DFT results

Compound, Space group, Case, Functional, Remark, Result, experiment
full-Heusler CrCo₂Al, -, -, PET-OMat-S (machine-learned potential), -, formation energy from the elements -0.25 eV atom⁻¹, -
BN, "Fmm2, No. 42", "ultrathin sheet, 5 layers", PBE0@PBE, -, calculated minimum direct band gap 6.122 eV, "BN (hexagonal (layered), P63/mmc): smallest direct gap = 6.42 eV (film, 300 K, photocurrent excitation spectroscopy)"
Si₄Ge₃C, "P-43m, No. 215", "neutral carbon on the silicon site, 64-atom cell", GFN1-xTB (tight binding), -, DOS near EF (about ±0.4 eV) 0.191 states/eV per atom, -
CoPd (11-20), "R-3m, No. 166", 8.0 Å film, PBE, -, vacuum work function 4.56 eV, -
SnSi₃C₄, "P-43m, No. 215", "neutral carbon on the silicon site, 32-atom cell, from the pure elements", MACE-MPA-0 (machine-learned potential), -, formation energy 4.34 eV, -
Pt2CdZn, P4/mmm, "(110) surface, 6.1 Å film", LDA, -, DOS near EF (about ±0.2 eV) 0.283 states/eV per atom, -
wurtzite CdSe, P63mc, -, PBE, doubtful: it includes the strain energy of another functional's geometry, formation energy from the elements -0.62 eV atom⁻¹, formation enthalpy = -32.6 kcal/mol (300 K)
NiAs-type VP (11-20), "P6₃/mmc, No. 194", 11.0 Å film, LDA, -, vacuum work function 4.76 eV, -
PtPdRu₂Ni₂Si₃, "Amm2, No. 38", -, MACE-MPA-0 (machine-learned potential), -, GH 73.48 GPa; E_Hill 196.7 GPa; maximum phonon frequency at Γ (simulation cell) 366.0 1/cm; mixing energy relative to PtPd₃Ni₂Si₃ and PtRu₃Ni₂Si₃ in the Amm2 structure 8.308 meV/atom; Poisson's ratio (Hill) 0.338; isotropic aggregate VP 5.462 km/s, -
SiS₂, "P4₂/nmc, No. 137", -, RPBE+D3, -, me* 0.38 m_e, -
BiSb3SeS3Te2, -, sheet, PBE, doubtful, electron affinity χ 4.71 eV, -
Al₈As₇Sb, "C2, No. 5", "arsenic-site tin (site 1 of 4), 3.57% Sn", BLYP, "doubtful: the moment doesn't fit the electron count, so bands are partly filled on this k-mesh", M_tot per cell 0.812 Bohr magnetons; largest atomic spin magnetic moment 0.227 Bohr magnetons, -